Computed values

formula, symmetry, functional, mean atomic volume [Å³ per atom], lab value
Li2TaNbO6, R3, PBE, 11, -
CsHF2, I4/mcm, LDA, 16, -
cesium magnesium bromide, P63/mmc, PBEsol, 32, -
PtCdAl4, C2/m, PBEsol, 19, -
GaScAlN3, Imm2, PBE, 10, -
Au6AsPS6, R3, PBEsol, 21, -
4H-tin disulfide, P63mc, SevenNet-0+D3(BJ) (machine-learned potential), 23, -
Y3LuNi4Sb4, P-43m, PET-OMat-S (machine-learned potential), 21, -
AgInCuSn, Pmn21, PBEsol, 20, -
rutile germanium dioxide, -, SevenNet-0 (machine-learned potential), 10, volume 9.26 Å³/atom (diffraction)
BaCaSi4, C2221, PBEsol, 23, -
WAlBi, I4mm, PET-OMat-S (machine-learned potential), 19, -